1. rhombohedral SbFeO3 [R3m]: PBE largest atomic spin magnetic moment 3.736 Bohr magnetons
2. orthorhombic ordered InP0.25As0.5Sb0.25 [Amm2], Sn_As, 12.5% Sn doping: PBE lattice parameter along the a axis 4.430 Å, b-axis lattice constant 8.862 Å, c 12.58 Å, mean dopant-site bond length (CN = 4) 2.811 Å, per-atom volume change ΔV/V_0 1.279 %
3. triclinic ordered Cd0.625Hg0.25Zn0.125Se [P1]: r2SCAN lattice parameter along the a axis 4.298 Å, b-axis lattice constant 8.251 Å, c 13.39 Å
4. ordered ZrSe1.5S0.5, atomically thin sheet: PBE harmonic average of the effective mass of holes over crystal directions 0.188 mₑ
5. orthorhombic NbWGeSi3 [Amm2], Ge_W^×, 36-site supercell, all Δμ = 0 relative to the elemental phases: PBEsol defect formation energy 3.82 eV
6. rhombohedral Sb2STe2 [R3m], atomically thin sheet, 3-layer: LDA (remark: doubtful: it includes the strain energy of another functional's geometry) energy of cleavage 0.47 J/m^2
7. tetragonal LaSnPb2 [P4/mmm]: r2SCAN heat of formation -0.56 eV/atom
8. orthorhombic ordered Sn0.5Si0.25Ge0.25O2 [Immm]: SevenNet-0 (machine-learned potential) K_0 215 GPa
9. monoclinic MnRhP4 [P2/m], (110) facet, 7.3 Å thick film: LDA (remark: doubtful) average distance from each atom to its closest neighbor 2.196 Å, slab thickness d between the centres of the outermost atoms 5.542 Å, minimum interatomic distance 2.144 Å
10. CaZrO3 [I4/mcm]: r2SCAN volume per atom 13.2 Å^3/atom [measured: CaZrO3 (Pm-3m): volume 12.99 Å³/atom (diffraction)]
11. Ba3CaZr4O12 [P-42m]: r2SCAN volumetric mass density 5.786 g/cm^3, average distance from each atom to its closest neighbor 2.222 Å, lattice parameter along the a axis 5.867 Å, c 8.413 Å, mean Ba–neighbor distance (12 nearest neighbors) 2.969 Å, mean Ca–neighbor distance (12 nearest neighbors) 2.912 Å
12. C15 CaAl2 [Fd-3m], Ga_Al, 1 of 16 replaced: PBE substitution energy -0.19 eV
13. hexagonal RhCo [P-6m2], (11-20) facet, 6.5 Å thick film: PBEsol average distance from each atom to its closest neighbor 2.447 Å, slab thickness d between the centres of the outermost atoms 5.188 Å, minimum interatomic distance 2.365 Å
14. LaBi, (001)-cut slab, about 10 Å thick, with gallium in place of the outermost lanthanum: HSE06 calculated band gap E_g 0.00 eV
15. chalcopyrite CuInSe2, (110) facet, 8.2 Å thick film: LDA (remark: doubtful: it includes the strain energy of another functional's geometry) surface energy γ 0.51 J/m^2
16. Ni, (0001)-cut slab, ca. 10 Å thick: PBEsol electron work function 5.23 eV